At the hybrid DFT (HSE06) level, Ta2O5 (ditantalum pentoxide) in Pmmn, no. 59 (ε_[100] = +1%, uniaxial) shows a theoretical minimum vertical band gap of 4.075 eV. As measured, unstrained Ta2O5 (Amm2) has a band gap of 4.0 eV (powder, diffuse reflectance).

At the DFT (LDA) level, Ga2Al2N3Sb in Cm (remark: doubtful: it includes the strain energy of another functional's geometry) shows a heat of formation of -0.5 eV/atom.

At the hybrid DFT (HSE06) level, Cs2YScSe4 in P-3m1, no. 164 (+3.6% equibiaxial strain in (11-20)) shows a lattice parameter a of 4.239 angstrom, a lattice parameter c of 17.15 angstrom, a theoretical density of 4.582 g/cm3, an average nearest-neighbor distance ⟨dNN⟩ of 3.037 angstrom, a shortest bond length from Sc to its first coordination sphere of 2.783 angstrom and a largest Sc–ligand distance in the first coordination shell of 2.869 angstrom.

At the GFN1-xTB (tight binding) level, TaNb2MoS8 in Pmm2 (+0.5% uniaxial strain along [100]) shows a theoretical band gap Eg of 0.0 eV.